[optB88-vdW] C12H12S4 (P21/c): hole effective mass mh* harmonically averaged over directions = 0.900 m_0
[rVV10] AtIBr2 (Cmc21), at 4 GPa (remark: doubtful: the gap is so narrow that the bands may be inverted): hole effective mass mh* harmonically averaged over directions = 1.312 m_0
[r²SCAN] trigonal Cr2 Fe1 O8 Sr1 (P-3m1), uniaxially strained by +1% along [11-20]: mean transverse normal strain = -0.383 %
[r2SCAN+SOC] Zr3Pt2NiGe3 (P3m1), +1% biaxial strain in the (11-20) plane, other dimensions held: hole effective mass mh* harmonically averaged over directions = 0.459 m_0, strain energy per atom = 4.044 meV per atom, average in-plane normal stress (+ tensile, − compressive) = 3.390 GPa
[LDA] Au4InSb3 (Cmmm), +1.5% biaxial strain in the (010) plane: electronic DOS in a window of about ±0.2 eV centered on the Fermi energy = 0.451 states/eV per atom
[GLLB-SC] cubic Al2 Ru1 Ti1 (F-43m), (111) biaxial strain, ε = +2.25%: hole effective mass mh* harmonically averaged over directions = 0.644 m_0
[SCAN] AgZnF3 (Pm-3m): heat of formation = -2.0 eV atom⁻¹
[WC] tetragonal Au1 Li1 O4 Sr2 (P4/mmm), (001) biaxial strain, ε = -1%: calculated lowest direct bandgap = 1.317 eV
[PBEsol] Ba2CaSeO6 (Fm-3m): atomic volume = 14 Å3/atom
[PBEsol] orthorhombic Co3 Pd1 Pt2 (Amm2): mass per unit volume = 14.47 g cm⁻³, mean distance to the closest neighbouring atom = 2.569 Å, unit-cell parameter a = 4.246 Å, lattice constant b = 2.663 Å, unit-cell parameter c = 13.66 Å, mean bond length between the Pt site and its 12 nearest neighbours = 2.634 Å
[r²SCAN] monoclinic Ba2 O8 Si3 (P21), (001) biaxial strain, ε = +0.75%: static dielectric constant = 9; vs lab value: unstrained Ba2 O8 Si3 (P21/c): static permittivity = 8.2 (polycrystal, 98.6% dense, Hakki-Coleman resonator)
[vdW-DF-C09] orthorhombic Br4 Cs1 Li2 Rb1 (Imm2), +1.2% shear, axes [100] and [010]: average electron effective mass = 0.36 m_0
[LDA] Au4Cu4Ge (I4/mmm): atomic volume = 14 Å3/atom
[r²SCAN] triclinic ordered CrSb0.25P1.75 (P1), P = 10 GPa: longest center-to-vertex distance in the Sb coordination polyhedron = 2.646 Å, volume change = -5.400 %
[PBEsol] cubic As1 Te1 (Fm-3m), uniaxially strained by +1% along [001], zero transverse strain: electronic DOS in a window of about ±0.2 eV centered on the Fermi energy = 0.508 states/eV per atom, average electron speed at the Fermi level = 15.50 10⁵ m/s, strain energy per atom = 1.029 meV per atom, uniaxial stress σ (positive in tension) = 1.502 GPa
[r²SCAN] cubic In1 Pd3 (Pm-3m), (110) biaxial strain, ε = +1.2%: mass per unit volume = 11.08 g cm⁻³, mean distance to the closest neighbouring atom = 2.799 Å, minimum first-shell distance around Pd = 2.799 Å, longest center-to-vertex distance in the Pd coordination polyhedron = 2.866 Å, ε⊥ (normal to the (110) plane) = -1.193 %
[TPSS] Zr3Ir2PdAl3 (P-62m): electronic DOS in a window of about ±0.2 eV centered on the Fermi energy = 0.424 states/eV per atom
[LDA] tetragonal Fe1 Pd2 Rh1 (P4/mmm), parallel (FM) spin order: atomic volume = 13 Å3/atom
[r2SCAN-L] monoclinic Mo7 W5 (P2/m) (remark: doubtful): electronic DOS in a window of about ±0.4 eV centered on the Fermi energy = 0.542 states/eV per atom
[PBEsol] monoclinic As2 Hg1 P2 Zn1 (C2), ordered, space group C2, 50% unlike pairs: atomic volume = 21 Å3/atom
[r²SCAN] tetragonal As3 Pd4 Sb1 Sr2 (P-4m2): heat of formation = -0.8 eV atom⁻¹
[WC] Mo2VSi2 (P4/mbm) (remark: doubtful: it includes the strain energy of another functional's geometry): heat of formation = -0.4 eV atom⁻¹
[HSE06] monoclinic Al5 Co1 Ni1 Ti4 (Pm), (010) biaxial strain, ε = -1%: electronic DOS in a window of about ±0.4 eV centered on the Fermi energy = 0.386 states/eV per atom, strain energy per atom = 2.768 meV per atom, average in-plane normal stress (+ tensile, − compressive) = -2.284 GPa
[r2SCAN+rVV10] orthorhombic B2 Ba1 O7 Sc2 (Cmcm) (remark: doubtful: it includes the strain energy of another functional's geometry): heat of formation = -3.3 eV atom⁻¹
[N12] ZnSc2GeN4 (I-42m): C13 = 131.6 GPa, C33 = 207.8 GPa, C44 = 67.44 GPa, Poisson's ratio from the Hill-averaged bulk and shear moduli = 0.344, longitudinal sound speed in the polycrystalline material = 7.007 km s⁻¹, polycrystalline transverse sound velocity = 3.414 km s⁻¹
[PET-OMat-S (machine-learned potential)] tetragonal Fe2 Ru1 V1 (P4/mmm): atomic volume = 12 Å3/atom
[r2SCAN+SOC] orthorhombic Ga1 Lu2 Si2 (Immm) (remark: doubtful: it includes the strain energy of another functional's geometry): heat of formation = -0.7 eV atom⁻¹
[LDA] rhombohedral Cd3 Hg2 S1 Se4 (R3m), uniaxially strained by +1% along [0001]: calculated band gap = 0.0 eV
[LDA] orthorhombic Ca1 Cl6 Sr2 (Immm): calculated band gap = 4.9 eV
[PET-MAD-S 1.6 (machine-learned potential)] tetragonal Ge1 Y1 Zr1 (I4/mmm) (remark: without LO-TO splitting): highest optical phonon frequency at Γ = 219 cm-1
[TM] PbSn5S6 (C2/m): heat of formation = -0.5 eV atom⁻¹
[HSE06] ScCuHf2N4 (Cmcm) (remark: doubtful: it includes the strain energy of another functional's geometry): heat of formation = -1.3 eV atom⁻¹